cubic boron phosphide; DFT-HSE06; calculated smallest direct gap: 4.35 eV; D_calc: 3.00 g/cm^3; energy relative to competing phases: -303 meV per atom [measured: density = 2.9 g/cm³; BP (F-43m): smallest direct gap = 4.25 eV (film, photo- and electroreflectance)]
Bi2O2(TeO3) (Aem2); HSE06+D3; calculated smallest direct gap: 3.16 eV; calculated E_gap with SO coupling: 3.08 eV; D_calc: 8.13 g/cm^3; energy relative to competing phases: -23 meV per atom [measured: band gap = 3.21 eV, density = 7.78 g/cm³ (smirnite, specific gravity)]
Sb3AsTe6 (P21/m); DFT-HSE06; calculated smallest direct gap: 0.47 eV
ScB3O6 (C2); DFT-HSE06; calculated smallest direct gap: 6.54 eV; D_calc: 2.49 g/cm^3; energy relative to competing phases: 18 meV per atom